DFT results

crystal	space group	case	method	remark	result	experiment
NiAs-type ZrTe	P63/mmc	-	DFT (PBEsol)	-	volume 23.2 Å³/atom	volume 22.75 Å³/atom (diffraction)
LaV12B6	No. 166	-	DFT (PBE)	-	calculated gap between filled and empty bands at the mesh's k-points, which can be wider than the band gap (0 if under 0.1 eV) 0.00 eV	-
stannite Cu2HgGeS4	No. 121	-	DFT (PBEsol)	-	volume 19.5 Å³/atom	volume 19.84 Å³/atom (diffraction)
ordered Sr0.5Ca0.5Zr0.5Ti0.5O3	No. 84	-	MACE-MPA-0 (machine-learned potential)	-	energy of formation -3.31 eV/atom	-
rock-salt SnTe	Fm-3m	-	r2SCAN meta-GGA	-	bulk modulus 44 GPa	bulk modulus 43.5 GPa (cubic, 300 K)
KLaHf2O6	No. 25	-	DFT (PBE)	doubtful	mean electron mass 0.78 m_e	-
ceria (CeO2)	No. 225	+0.5% biaxial strain in the (111) plane	DFT (PBEsol)	-	lattice constant a 5.406 Å; density 7.237 g/cm³; mean distance to the nearest neighbour 2.326 Å; shortest distance from O to its first shell of neighbours 2.326 Å; longest distance from O to its first shell of neighbours 2.346 Å; strain normal to the (111) plane -0.554 %	unstrained CeO2 (Fm-3m): a = 5.413 Å (polycrystal, X-ray diffraction), density 7132 kg/m³ (296 K)
TaNbVN3	P3m1	+1.5% uniaxial strain along [0001]	DFT-LDA	-	lattice constant a 2.843 Å; lattice constant c 8.405 Å; density 10.35 g/cm³; mean distance to the nearest neighbour 2.141 Å; shortest distance from V to its first shell of neighbours 2.090 Å; longest distance from V to its first shell of neighbours 2.097 Å	-
Na4HgAs2	No. 166	-	WC	-	mean electron mass 0.17 m_e	-
Ag2Cu3AuSn2	No. 6	-	DFT (PBE)	-	density of states within about 0.2 eV of the Fermi level 0.286 states/eV per atom	-
ZnSiS3	No. 9	+3% uniaxial strain along [001]	PBE0@PBE	-	calculated smallest direct gap 4.525 eV	-
Sr2SnNbO6	No. 123	-	SevenNet-l3i5 (machine-learned potential)	without LO-TO splitting	top optical phonon 632 cm-1	-
Ge2ZrNbO6	No. 25	-	DFT (PBE)	-	density of states within about 0.2 eV of the Fermi level 0.216 states/eV per atom	-
monoclinic ZnWO4	-	+0.75% uniaxial strain along [100]	DFT (PBEsol)	-	energy relative to the unstrained cell 0.244 meV/atom; uniaxial stress, positive in tension 1.146 GPa	-
B5P4Sb	Imm2	-	revPBE+D3(BJ)	doubtful	mean electron mass 0.31 m_e	-
W2RuAl5	No. 123	+2.25% shear strain between [100] and [001]	r2SCAN meta-GGA	-	density of states within about 0.2 eV of the Fermi level 0.528 states/eV per atom	-